First-principles data

formula  symmetry  case  functional  remark  result  observed
VAu  P4/nmm  in the TiAu lattice  HISS  -  D(E) averaged from about 0.2 eV below to about 0.2 eV above EF 0.388 states/eV per atom; electron spin polarization in an energy window around EF -4.02 %; maximum site-projected spin moment 2.546 Bohr magnetons  -
Ti2ZnAl  P4/mmm  -  AM05  -  D(E) averaged from about 0.2 eV below to about 0.2 eV above EF 0.972 states/eV per atom; average band velocity magnitude at EF 2.771 10⁵ m/s  -
RhPt5  C2/m  uniaxial strain ∥ [100]: +1.2%  PBEsol  -  D(E) averaged from about 0.2 eV below to about 0.2 eV above EF 1.832 states/eV per atom; strain energy Es 1.343 meV atom⁻¹; uniaxial tensile stress (negative in compression) 2.433 GPa  -
BeZn2PbTe4  P-42m  -  PBEsol  -  D(E) averaged from about 0.2 eV below to about 0.2 eV above EF 0.073 states/eV per atom  -
Si3Te4  R-3m  on the lattice of Ge3Te4  LDA  doubtful  D(E) averaged from about 0.2 eV below to about 0.2 eV above EF 0.481 states/eV per atom  -
PdIn2  I4/mcm  -  HSE06  doubtful  D(E) averaged from about 0.2 eV below to about 0.2 eV above EF 0.325 states/eV per atom  -
LaW2Al4  I4/mmm  -  HSE06  -  D(E) averaged from about 0.2 eV below to about 0.2 eV above EF 0.420 states/eV per atom; Voigt–Reuss–Hill shear modulus 87.46 GPa; Young's modulus (Voigt–Reuss–Hill average) 218.2 GPa; single-crystal elastic constant C11 258.4 GPa; single-crystal elastic constant C12 102.4 GPa; single-crystal elastic constant C13 57.97 GPa  -
FeGe2  I4/mcm  under biaxial strain of +0.8% in the (110) plane  OFR2  -  D(E) averaged from about 0.2 eV below to about 0.2 eV above EF 0.423 states/eV per atom; electron spin polarization in an energy window around EF -0.61 %; maximum site-projected spin moment 1.564 Bohr magnetons  unstrained FeGe2 (I4/mcm): ordered moment = 1.2 μB (for Fe)